r²SCAN+SOC gives a two-dimensional crystal of WMoS<sub>4</sub> a frequency of the lowest Γ-point optical mode (negative values denote imaginary frequencies) of 145.9 cm⁻¹.

PBEsol predicts that trigonal Ag<sub>2</sub>CuSn [P3m1] (at p = 5 GPa) (remark: doubtful) has a mean carrier speed at the Fermi energy of 9.375 10⁵ m/s.

GW (G0W0@PBE) predicts that wurtzite InP [P6<sub>3</sub>mc] has a calculated electronic band gap of 1.15 eV. Experiment gives InP (P63mc) a band gap of 1.42 eV (nanostructure, 300 K, photoluminescence).

WC predicts that hexagonal MgAgP [P-62m] (remark: doubtful: it includes the strain energy of another functional's geometry) has an E<sub>form</sub> of -0.33 eV/atom.

GFN1-xTB (tight binding) gives orthorhombic ZrS<sub>2</sub> [Pca2<sub>1</sub>] a Hill-averaged shear modulus G<sub>H</sub> of 34.00 GPa, an E<sub>Hill</sub> of 87.91 GPa, an energy relative to the Fm-3m phase of -80.87 meV/atom, a Poisson's ratio (Voigt–Reuss–Hill average) of 0.293 and an isotropic aggregate V<sub>P</sub> of 5.244 km s⁻¹.

PET-OMAD-S (machine-learned potential) predicts that beta-brass (CuZn) [Pm-3m] (at p = 2.5 GPa) (remark: without LO-TO splitting) has a highest Γ-point phonon frequency of 214 cm⁻¹.

PBE predicts that tetragonal Mn<sub>2</sub>FeNi [P4/mmm] has a magnetic moment per atom of 1.90 μ_B/atom.

r²SCAN predicts that rhombohedral LaLuAl<sub>2</sub>O<sub>6</sub> [R32] has a volume per atom of 10.4 Å^3/atom.

LDA (VWN) gives orthorhombic CuNiSeTe [Pmm2] an average DOS within approximately ±0.4 eV of the Fermi level of 0.859 states/eV per atom.

PBE predicts that a two-dimensional crystal of GeS (with the lattice vectors of GeSe) has a calculated minimum direct band gap of 1.815 eV.

PBE gives tetragonal La<sub>2</sub>TiFeO<sub>6</sub> [P4/mmm] a D<sub>calc</sub> of 6.502 g/cm³, a mean nearest-neighbor separation of 2.100 Å, a unit-cell parameter a of 3.909 Å, a cell length c of 7.981 Å and an average nearest-neighbor distance at the 6-coordinate Fe site of 1.987 Å.

r²SCAN gives tetragonal Pb<sub>2</sub>CdSeTe<sub>2</sub> [I4mm] (+2% equibiaxial strain in (001)) (remark: doubtful) an average DOS within approximately ±0.2 eV of the Fermi level of 0.031 states/eV per atom.